At the DFT-r2SCAN level, TmNiSb in F-43m (remark: 4f levels left out) shows a calculated bandgap of 0.36 eV. In experiments on it, the band gap is 0.26 eV (polycrystal, 97% dense, Arrhenius fit of the intrinsic resistivity above 750 K).